| crystal | symmetry | system | theory | remark | result | measured |
|---|---|---|---|---|---|---|
| WInAl2 | No. 139 | - | PBEsol | - | V/N 16.5 Å^3/atom | - |
| Sc2Au2ZnCu | No. 139 | - | PET-MAD-S 1.6 (machine-learned potential) | without LO-TO splitting | ω_max(Γ) 258 cm⁻¹ | - |
| ordered SrSe0.5S0.5 | No. 123 | - | WC | - | mixing energy relative to SrS and SrSe in the Fm-3m structure 14.76 meV per atom | - |
| CsAgF2 | No. 166 | lattice parameters set to RbAgF2 values | DD-r2SCANH+SOC | - | calculated bandgap 6.61 eV | - |
| HfZrCu | I4mm | - | PET-MAD-S 1.6 (machine-learned potential) | - | E_form -0.15 eV/atom | - |
| potassium metagallate | No. 122 | - | mBEEF | - | V/N 15.5 Å^3/atom | KGaO2 (Pbca): volume 15.07 Å³/atom (diffraction) |
| CaGeSi | No. 74 | - | SG4 | - | V/N 19.2 Å^3/atom | - |
| HfTi3Rh4As4 | P-43m | - | SOGGA11 | - | signed birefringence (n_ε − n_ω) 0.000 | - |
| Hf3Nb5Ru4 | I4/mmm | +2% uniaxial strain along [001], other dimensions held | SevenNet-l3i5 (machine-learned potential) | without LO-TO splitting | ω_max(Γ) 163 cm⁻¹ | - |
| LaCu2B2C | I4/mmm | - | PET-MAD-S 1.6 (machine-learned potential) | - | E_form -0.32 eV/atom | - |
| TiSe2Cl2 | P-1 | - | PET-OMAD-S+D3(BJ) (machine-learned potential) | - | E_form -1.14 eV/atom | - |
| Ba2ZrNbO6 | Fm-3m | at 4 GPa | HSEsol | - | calculated bandgap 0.00 eV | - |
| LaCuO2 | No. 51 | - | PBEsol0 | - | calculated smallest valence-to-conduction band gap at the same k-point 2.711 eV | - |
| Sn3Si4C3 | R3m | - | HISS | - | V/N 17.4 Å^3/atom | - |
| K2BaPtO4 | No. 119 | - | optB88-vdW | - | E_form -1.73 eV/atom | - |
| Na3MnH6 | R-3 | -3.6% biaxial strain in the (11-20) plane | r2SCAN | without LO-TO splitting | ω_max(Γ) 1845 cm⁻¹ | - |
| Ca2TiGeO6 | No. 225 | - | M06-2X | - | calculated smallest valence-to-conduction band gap at the same k-point 8.140 eV | - |
| Mg2ZnBN3 | No. 194 | - | LDA | - | E_form -0.88 eV/atom | - |
| ordered Ge0.5Si0.5S2 | No. 82 | - | HSE06 | - | V/N 23.4 Å^3/atom | - |
| Hf4CN2 | I4/mmm | - | r2SCAN | - | cell parameter a 4.533 Å; length of lattice vector c 9.236 Å; mass density 13.19 g/cm3; average nearest-neighbor distance 2.240 Å | - |
| ordered Hg0.4Zn0.6Se0.4Te0.6 | No. 160 | lattice parameters set to Cd2Zn3Se2Te3 values | HSE06 | - | calculated bandgap 0.28 eV | - |
| Ni2CuAl | No. 47 | - | TM | - | DOS within ~0.2 eV of E_F 0.342 states/eV per atom; average Fermi velocity 5.451 10⁵ m/s | - |
| Sc2CaSnO6 | R3 | - | rigid-ion Morse (force field) | - | V/N 12.4 Å^3/atom | - |
| silver orthothiophosphate | No. 31 | - | HSE06 | - | calculated bandgap 2.30 eV | band gap 2.43 eV (powder, diffuse reflectance) |